Calculated properties

Compound	Space group	System	Method	Remark	Result	measured
rock-salt ZrN	Fm-3m	-	DFT (PBE)	-	mean atomic volume 12.1 Å^3/atom	volume = 11.99 Å³/atom (diffraction)
orthorhombic CuO2Sr	-	(001) surface plane, 8.0 Å slab	LDA+U	doubtful: it includes the strain energy of another functional's geometry	surface energy γ 1.00 J m-2	-
orthorhombic O5Ta2	Cmmm, No. 65	-	PBE0@PBE	-	calculated Eg (direct) 5.207 eV	O5Ta2 (Amm2): band gap = 4.0 eV (powder, diffuse reflectance)
trigonal NbSSe3W	P3m1, No. 156	neutral missing Se atom (site 1 of 3), 24-atom supercell	GFN1-xTB (tight binding)	-	density of states N(E) averaged over approximately EF ± 0.4 eV 0.577 states/eV per atom	-
In2GaAlO6	P-6m2	neutral In vacancy, 30-atom cell, from the pure elements	PBE+D3(BJ)	doubtful: it includes the strain energy of another functional's geometry	defect formation enthalpy ΔHf 9.08 eV	-
A-type O3Y2	P-3m1, No. 164	N substituting for O (6-fold site), with 5.56% nitrogen	DFT (PBE)	-	total magnetization of the cell 1.004 Bohr magnetons; largest local spin magnetic moment μ_spin 0.505 Bohr magnetons	-
CoNiSi4	P4/mmm	(101) surface, 12.4 Å film	DFT (PBE)	-	surface energy γ 1.30 J m-2	-
WCu	P4/mmm	(110) surface, 11.2 Å film	DFT (PBE)	-	WF 4.40 eV	-
tetragonal AlAs2In2Sb	I-4m2, No. 119	neutral Al antisite on the Sb site, (001) biaxial strain ε = -3% (indexed on the ordered crystal's axes), 30 atoms per cell	DFT (PBE)	-	average outward breathing displacement of the defect's nearest neighbours -0.133 angstrom; max. displacement of host atoms 0.222 angstrom	-
orthorhombic GePt2Si	Pmma, No. 51	(100) surface plane, 9.8 Å slab	DFT (PBEsol)	-	mean distance to the closest neighbouring atom 2.448 angstrom; film thickness measured between the outermost atomic centers 7.657 angstrom; shortest nearest-neighbor distance 2.404 angstrom	-
Bi6S2SeTe6	-	free-standing 2D crystal	DFT (PBEsol)	-	mean distance to the closest neighbouring atom 3.008 angstrom; thickness between the outermost atoms 7.072 angstrom; unit cell dimension a 7.333 angstrom; average distance from Se to its 6 nearest neighbors 3.041 angstrom; average distance from S to its 6 nearest neighbors 2.998 angstrom	-
monoclinic Bi3SbSeTe5	Cm, No. 8	-	PBE+D3	-	electron effective mass m* 0.14 m_e	-
3R-MoS2	-	free-standing 2D crystal, 2 monolayers	optB88-vdW	-	calculated Eg (direct) 1.598 eV	-
orthorhombic MoSeTe	Pmn21, No. 31	free-standing 2D crystal, 2 monolayers	PBE+D3(BJ)	-	calculated band gap 0.00 eV	-
Sc5AlN6	C2/m	-	DFT (PBE)	-	unit cell dimension a 13.74 angstrom; b-axis length 3.148 angstrom; lattice parameter c 6.285 angstrom; D_calc 4.214 g/cm^3; mean distance to the closest neighbouring atom 2.192 angstrom; conventional unit cell angle β 103.2 deg	-
wurtzite SZn	-	(11-20) surface plane, 7.7 Å slab	vdW-DF2	-	ionization potential 6.55 eV	SZn (phase not stated): ionisation energy = 7.5 eV (photothreshold)